Calculated properties

## B27-TiB
PBEsol results
longest B–neighbour distance in the first coordination sphere: 1.805 Å

## HfZrTi2N4 in Pmmm, +0.8% biaxial strain in the (010) plane
PBE results
mean density of states in a window of roughly ±0.2 eV centred on EF: 0.422 states/eV per atom
energy difference ΔE with respect to the unstrained lattice: 2.550 meV per atom
average in-plane stress (σxx + σyy)/2 (tensile > 0): 4.765 GPa

## Fe2Co3Ni3 in Pmmm
optB86b-vdW results
total magnetic moment per atom: 1.5 μB/atom

## ordered In₀.₇₅Ga₀.₂₅P₀.₂₅Sb₀.₇₅ in Pmm2, orthorhombic, on the lattice of In3GaAsSb3
PET-OMAD-S (machine-learned potential) results
bulk modulus B0: 42 GPa

## TiO₂(B)
GFN1-xTB (tight binding) results
atomic volume: 11 Å3/atom
expt.: TiO2 (P42/mnm): volume 10.41 Å³/atom (diffraction)

## AgZn in Pm3̄m, cubic, on the lattice of CuZn
PBE results
elastic stiffness constant C44: 127.6 GPa
Hill-averaged Poisson ratio: 0.400

## rhombohedral double perovskite Ba₂BiTaO₆
PBEsol results
E − E(Fm3̄m): -24.10 meV per atom

## In₂GaAs₃ in P3m1, trigonal
PET-OMat-S+D3(BJ) (machine-learned potential) results
lowest ω_opt(Γ) (< 0 if imaginary): 36.03 cm^-1